Simulation summary

compound	symmetry	system	theory	remark	result	experimental value
In2NiY	Cmcm, no. 63	-	SOGGA11	-	volume per atom 22.2 Å³ per atom	volume = 20.52 Å³/atom (diffraction)
Si2TiW2Zr	P4mm, no. 99	-	r²SCAN-L	-	E_f -0.42 eV atom⁻¹	-
Cd3S4Sn	P4/mmm, no. 123	-	DFT-HSE06	-	volume per atom 21.3 Å³ per atom	-
CsBiS2	R3m	-	mTASK	-	computed minimum vertical band gap 2.720 eV	CsBiS2 (β, CsSbS2 type, P21/c): band gap = 1.43 eV
AlGeS	R-3m, no. 166	-	PET-OMat-S+D3(BJ) (machine-learned potential)	-	E_f -0.60 eV atom⁻¹	-
SSnTe	I2_12_12_1, no. 24	-1% strain applied along the [100] axis	DFT-PBEsol	without LO-TO splitting	highest Γ-point phonon frequency 313 cm-1	-
CrS6V2	P-31m, no. 162	-	rVV10	doubtful: the cell and its end members may not have kept one structure	mixing enthalpy with respect to P-3m1 VS2 and P-3m1 CrS2 -2.734 meV/atom	-
AgBiCl6Cs2 double perovskite	-	-	DFT-r2SCAN	-	unit cell dimension a 10.81 angstrom; mass per unit volume 4.177 g/cc; average nearest-neighbor distance 2.925 angstrom; d_min(Cs–first shell) 3.824 angstrom; maximum distance from Cs to its first-shell neighbors 3.824 angstrom	a = 10.793 Å (cubic double perovskite, single crystal, 298 K, single-crystal X-ray diffraction)
Br4CsH2Rb	I422, no. 97	-	DFT-PBEsol	-	lowest q = 0 optical phonon frequency ν_opt (minus sign if imaginary) 27.87 cm-1; average electronic part of the relative permittivity 2.882; directionally averaged long-wavelength refractive index 1.698; extraordinary minus ordinary refractive index -0.166	-
BCuGaNaO4	I-4, no. 82	-	DFT-PBEsol	-	modulus of rigidity (Hill average) 46.67 GPa; Hill Young's modulus E_H 125.4 GPa; C11 234.7 GPa; C12 94.83 GPa; C13 123.7 GPa	-
WCoAl5	P4/mmm	-	optB88-vdW	-	computed band gap E_g 0.00 eV	-
CoNbTi4	P4/mmm, no. 123	+2.25% shear, axes [001] and [100]	MACE-MPA-0 (machine-learned potential)	doubtful: it relaxed to a cell whose proportions differ from the given one's by over 8%; without LO-TO splitting	highest Γ-point phonon frequency 262 cm-1	-